According to DFT-PBE, a 2D sheet of TiSe2 (isotropic in-plane strain of +1.2%) has a DOS within ~0.2 eV of EF of 0.276 states/eV per atom, an elastic strain energy of 2.111 meV atom⁻¹ and a mean in-plane stress (σxx + σyy)/2 (negative in compression) of 0.896 N/m.
According to TPSS, ordered Sn0.5Si0.5O2 (Pc, No. 7) (biaxially strained by +1% in the (001) plane) (remark: doubtful) has a directionally averaged hole effective mass (harmonic mean) of 4.246 m0.
According to DFT (LDA), cubic BaTiO3 (Pm-3m) (-1.6% biaxial strain in the (001) plane) has an atomic volume of 12.0 Å³/atom. As measured, unstrained BaTiO3 (Pm-3m) has a volume of 12.87 Å³/atom (diffraction).
At the DFT-PBE level, ordered PbGe0.5Sn0.5 (P3m1, No. 156) shows a calculated density of 6.935 g/cc, a mean distance to the closest neighbouring atom of 2.839 Å, a lattice parameter a of 4.613 Å and an average of the 4 shortest interatomic distances from the Pb site of 2.975 Å.
According to PET-OMat-S+D3(BJ) (machine-learned potential), Bi2Se3 (Pnma, No. 62) (biaxially strained by -3% in the (010) plane) has an atomic volume of 26.4 Å³/atom. Experimentally, unstrained Bi2Se3 (Pnma) has a volume of 28.11 Å³/atom (diffraction).
At the rSCAN level, a 2D sheet of GaS shows a valence band maximum below the vacuum level of 6.58 eV.
At the DFT-PBEsol level, ScBi2AlO6 (R3) shows an atomic volume of 14.4 Å³/atom.
According to DFT (LDA), HfW2VN2 (P4mm) has a ΔHf of -0.96 eV atom⁻¹.
According to GFN1-xTB (tight binding), Al5NP4 (Imm2) (+0.8% uniaxial strain along [010]) has an elastic strain energy of 0.388 meV atom⁻¹ and a σ (uniaxial, tension positive) of 0.801 GPa.
According to revPBE, Ta2WMoSi8 (Cmm2, No. 35) (biaxially strained by -2% in the (100) plane) has a DOS within ~0.4 eV of EF of 0.227 states/eV per atom.
At the PBE+D3(BJ) level, In3Te4 (R-3m, No. 166) (biaxially strained by +2.4% in the (0001) plane) shows a lattice parameter a of 4.388 Å, a c-axis length of 38.76 Å, a calculated density of 6.589 g/cc, a mean distance to the closest neighbouring atom of 2.977 Å, a shortest center-to-vertex distance in the In coordination polyhedron of 2.915 Å and a maximum first-shell bond length around indium of 3.214 Å. In experiments on unstrained In3Te4 (hR7, R-3m), a = 4.27, c = 40.9 Å.
At the rSCAN level, PbZnTe2 (R-3m) (remark: doubtful: it includes the strain energy of another functional's geometry) shows a ΔHf of -0.32 eV atom⁻¹.
At the EAM (force field) level, ordered W0.25Mo0.75 (P4/mmm, No. 123) shows an atomic volume of 15.8 Å³/atom.
According to DFT-PBEsol, FePtNi6 (P4/mmm) (+3% biaxial strain in the (001) plane) has a lattice parameter a of 3.656 Å, a c-axis length of 6.802 Å, a calculated density of 11.01 g/cc, a mean distance to the closest neighbouring atom of 2.471 Å, a shortest center-to-vertex distance in the Pt coordination polyhedron of 2.551 Å and a maximum first-shell bond length around platinum of 2.585 Å.
At the DFT-r2SCAN level, NbMoS4 (P-6m2, No. 187) shows a calculated bandgap of 0.00 eV.
According to DFT-PBE, LiAgGa2O4 (P3m1) (+2.4% uniaxial strain along [0001]) has a calculated bandgap of 0.00 eV.
According to DFT-r2SCAN, Ge3C2S2 (P3, No. 143) (biaxially strained by +3% in the (0001) plane) has an elastic strain energy of 3.598 meV atom⁻¹, an avg. in-plane stress (+ = tension) of 0.976 GPa and a DOS within ~0.4 eV of EF of 0.152 states/eV per atom.
At the DFT-PBE level, hexagonal CdSe shows a calculated bandgap of 0.52 eV. Experiment gives it a band gap of 1.7 eV (bulk).
According to DFT-PBE, sinoite (Si2N2O) (+3% uniaxial deformation along [010], cell otherwise fixed) (remark: without LO-TO splitting) has a highest optical phonon frequency at Γ of 1030 cm⁻¹.
At the rev-vdW-DF2 level, PbGeO2 (Cm, No. 8) (at 2 gigapascals) shows a calculated bandgap of 1.36 eV.
According to MACE-MPA-0 (machine-learned potential), ZnTe (P6422) (+1.5% biaxial strain in the (0001) plane) has an atomic volume of 27.0 Å³/atom. Measurements on unstrained ZnTe (F-43m) find a volume of 28.08 Å³/atom (diffraction).
At the DFT-r2SCAN level, Ga2AlAs2Sb (Imm2, No. 44) ([100] axis strained uniaxially by -0.75%) shows a minimum optical phonon frequency ω_min at the Γ point (imaginary modes negative) of 62.38 cm⁻¹.
According to revPBE, RuCu (P4/mmm, No. 123) has a ΔHf of 0.37 eV atom⁻¹.
At the DFT-PBEsol level, D022 VAl3 shows an atomic volume of 14.4 Å³/atom.
At the HSE06@PBE level, nitratine (NaNO3) (R-3c, No. 167) (biaxially strained by +1.5% in the (0001) plane, cell otherwise fixed) shows a calculated bandgap of 5.20 eV.
At the MACE-MPA-0 (machine-learned potential) level, Sr2ZrRuO6 (I4/m, No. 87) (biaxially strained by +3.6% in the (001) plane, cell otherwise fixed) shows an elastic strain energy of 34.22 meV atom⁻¹ and an avg. in-plane stress (+ = tension) of 10.51 GPa.
At the PBE+D3(BJ) level, Se (P3_121, No. 152) shows a calculated density of 5.418 g/cc, a mean distance to the closest neighbouring atom of 2.445 Å, a lattice parameter a of 4.041 Å, a c-axis length of 5.135 Å and a minimum distance from Se to any other atom of 2.445 Å. In the lab, it shows a density of 4.81 g/cm³ (hexagonal chains, 298 K) and a = 4.366, c = 4.954 Å (powder, X-ray diffraction reference card).
At the MACE-MPA-0 (machine-learned potential) level, InAl4As4Sb (Imm2) (+1.2% uniaxial strain along [100]) shows an elastic strain energy of 0.881 meV atom⁻¹ and a σ (uniaxial, tension positive) of 0.911 GPa.
At the DFT-PBE level, GaAlO3 (R-3, No. 148) shows a calculated density of 5.103 g/cc, a mean distance to the closest neighbouring atom of 1.893 Å, a lattice parameter a of 4.935 Å and a c-axis length of 26.79 Å.
According to DFT-PBEsol, MnCo6 (Cmcm, No. 63) (remark: doubtful) has a ΔHf of 0.24 eV atom⁻¹.
According to PBE+D3(BJ), β-Mg2P2O7 (C2/m, No. 12) (biaxially strained by +0.8% in the (001) plane) has a directionally averaged hole effective mass (harmonic mean) of 2.187 m0.
According to MACE-MPA-0 (machine-learned potential), HfCoGa5 (P4/mmm, No. 123) (biaxially strained by -0.5% in the (001) plane) has an elastic strain energy of 0.450 meV atom⁻¹ and an avg. in-plane stress (+ = tension) of -0.909 GPa.